Computed values

## V2FeNiGe2 (#115)
r2SCAN meta-GGA results
heat of formation: -0.29 eV atom⁻¹

## Sr2LaCu3O6 (Cmcm)
r2SCAN meta-GGA results
mean atomic volume: 14.4 A^3/atom

## ScAsO4 (#141), temperature: 300
Boltzmann equation in PET-MAD, on a structure that the potential relaxed and DFT didn't results
isotropic average of the lattice thermal conductivity κ_l at 300 K from MLP-based BTE calculations: 11.06 W/(m·K)
largest eigenvalue of the κ_l tensor at 300 K (MLIP + BTE): 13.62 W/(m·K)
κ_L along the lowest-κ direction at 300 K (MLIP, BTE): 9.77 W/(m·K)
lattice thermal conductivity anisotropy ratio κ_max/κ_min at 300 K (BTE, machine-learned potential): 1.39
MLIP-BTE average κ_lat at 300 K with no isotope scattering: 11.07 W/(m·K)
phonon ⟨Γ/ω⟩ at 300 K (MLIP, BTE): 1.49 %

## CdSb2 (#33)
r2SCAN meta-GGA results
mean atomic volume: 36.0 A^3/atom

## Na3VO4 (#31), temperature: 300
Boltzmann equation in PET-MAD, on a structure that the potential relaxed and DFT didn't results
off-diagonal share of the lattice thermal conductivity at 300 K in an MLIP-based BTE calculation: 14.03 %
fraction of the scattering of heat-carrying phonons arising from four-phonon (4ph) processes at 300 K in a Boltzmann transport calculation with a machine learning interatomic potential (MLIP): 19.2 %
Λ_50 at 300 K (phonon BTE, MLIP): 18.0 nm
MLIP lattice thermal conductivity in the a direction at 300 K from the phonon BTE: 3.57 W/(m·K)
κ_L along b at 300 K (BTE, MLIP): 2.54 W/(m·K)
c-axis κ_lat at 300 K from Boltzmann transport with a machine-learned force field: 3.73 W/(m·K)

## Zr2CCl2 (#164)
r2SCAN+D4 results
magnetization M: 0.00 Bohr magnetons per atom

## SrPbLuTaO6 (#4)
r2SCAN meta-GGA results
heat of formation: -3.04 eV atom⁻¹

## Ca5Sm2Rh(151) (#63)
DFT (PBEsol) results
work function φ: 2.92 eV

## ZnCo2Se4(11-4) (#12), spin polarisation off
r2SCAN+rVV10 results
work function φ: 5.24 eV

## MgPd4Al3(100) (#139)
r2SCAN meta-GGA results
work function φ: 4.61 eV

## MgPo (#166)
r2SCAN+rVV10 results
elastic shear modulus: 23 GPa
Young's modulus E: 58 GPa

## LiVO3 (#14)
r2SCAN meta-GGA results
calculated density: 3.02 g cm⁻³
energy relative to competing phases: -8 meV/atom
cohesive energy: 5.49 eV atom⁻¹
observed: LiVO3 (C2/c): density = 3.005 g/cm³ (single crystal, Archimedes)

## AgBi4Rh7SnSe11 (#146)
r2SCAN+rVV10 results
calculated energy gap: 0.08 eV

## Ni2ZnGe (#225)
r2SCAN meta-GGA results
mean atomic volume: 11.8 A^3/atom

## Mg2Sc3N4 (#166), spin-orbit: if heavy
r2SCAN meta-GGA results
ρ_ph(300 K) along the best-conducting direction (r2SCAN, SOC-corrected where applicable): 32.57 uOhm cm
resistivity anisotropy ρ_max/ρ_min (r2SCAN, with any spin-orbit correction): 33.85
ρ_ph(77 K) from Ziman's resistivity formula: 2.67 uOhm cm
r2SCAN phonon-limited temperature coefficient of resistivity α at 300 K with any correction for spin-orbit coupling: 0.437 % per K
Drude relaxation time at 300 K (r2SCAN, with any spin-orbit correction): 21.3 fs
plasma energy ħω_p calculated with r2SCAN, including any SOC shift: 2.18 eV

## SnGeTe2 (#160), temperature: 900, bands: hse06, carriers: holes, doping: 19
AMSET without the carriers' screening of phonons (r2SCAN's bands fitted to HSE06's, with spin-orbit coupling) results
polar optical phonon (POP) fraction of intrinsic hole scattering at 900 K: 66 %
1/τ_POP (holes, pure crystal, 900 K): 79.0 per ps
σ (p = 10¹⁹ cm⁻³, 900 K, AMSET): 98 S/cm
Seebeck coefficient calculated with AMSET at 900 K and a hole concentration of 10¹⁹ cm⁻³: 282 uV/K

## K2Te (#136)
r2SCAN meta-GGA results
mean atomic volume: 55.1 A^3/atom
observed: K2Te (Fm-3m): volume = 46.50 Å³/atom (diffraction)

## CaV2O6 (#147)
r2SCAN meta-GGA results
mean atomic volume: 11.9 A^3/atom

## CsZnGaAs2 (Pnma)
HSE06+D3 results
mean atomic volume: 23.5 A^3/atom

## CoSn3F3 (#160)
r2SCAN+rVV10 results
mean atomic volume: 17.2 A^3/atom

## KFeS2(11-2) (#15)
r2SCAN meta-GGA results
surface energy per unit area: 0.40 J m-2

## MoSe2 (#160)
HSE06+D3 results
ion-clamped dielectric constant: 13.52
lowest optical phonon frequency at Γ: 183 cm^-1
maximum zone-center phonon frequency with LO-TO splitting: 378 cm^-1
observed: MoSe2 (2H, P63/mmc): electronic permittivity = 17.1 (in the basal plane, infrared reflectivity)

## LiSrO (P4/nmm)
r2SCAN meta-GGA results
bulk modulus B: 46 GPa

## CuMnPt2O7 (#2)
r2SCAN+U results
heat of formation: -0.99 eV atom⁻¹

## VCr3Si (#160)
r2SCAN meta-GGA results
heat of formation: -0.26 eV atom⁻¹

## Sb2TeSe2 (#160)
r2SCAN meta-GGA results
mean atomic volume: 30.2 A^3/atom
observed: volume = 28.79 Å³/atom (diffraction)

## wurtzite MgO
r2SCAN, at 0 K, by one route results
P_sp: 72.1 μC cm⁻²

## ThCuSi (#194)
r2SCAN meta-GGA results
calculated density: 8.85 g cm⁻³
energy relative to competing phases: -58 meV/atom
cohesive energy: 5.52 eV atom⁻¹
density of states at the Fermi level: 0.80 per eV per atom

## Au3AsS3 (R3c), temperature: 600, bands: hse06, carriers: electrons, doping: 19
perturbation theory (r2SCAN) results
high-frequency dielectric constant used as input to AMSET: 9.3

## In5AsP4 (#82), temperature: 300
r2SCAN+rVV10 results
largest eigenvalue of κ_lat (r2SCAN, phonon BTE, T = 300 K): 40.40 W/(m·K)
r2SCAN-BTE orientationally averaged lattice thermal conductivity at 300 K in the isotopically pure limit: 39.25 W/(m·K)
proportion of heat-carrying phonon scattering due to four-phonon interactions in an r2SCAN BTE calculation at 300 K: 25.7 %
phonon mean free path at which the normalized cumulative κ_L reaches 0.5 (BTE with r2SCAN, T = 300 K): 850.5 nm
phononic thermal conductivity κ_ph parallel to the crystallographic a axis at 300 K from the BTE at the r2SCAN level: 40.40 W/(m·K)
phonon thermal conductivity along b at 300 K from r²SCAN Boltzmann transport calculations: 40.40 W/(m·K)

## CsLaIn4I8 (#1)
r2SCAN+rVV10 results
heat of formation: -1.03 eV atom⁻¹

## post-perovskite CaSnO3(130)
r2SCAN meta-GGA results
E_vac − E_VBM: 4.98 eV
observed: CaSnO3 (Pnma): ionisation energy = 8.207 eV (film, 17 nm, in situ UPS)